First-principles data

formula & space group & measured & method & result \\
\hline
ilmenite silver antimonate & R$\bar{3}$, no. 148 & band gap 2.5 eV (ilmenite, ceramic, 300 K, spectroscopic ellipsometry) & HSE06 & computed band gap 1.82 eV \\
BiPO$_{4}$ (bismuth(III) phosphate) & Pnma, no. 62 & - & r²SCAN & net moment 0.00 μB per atom \\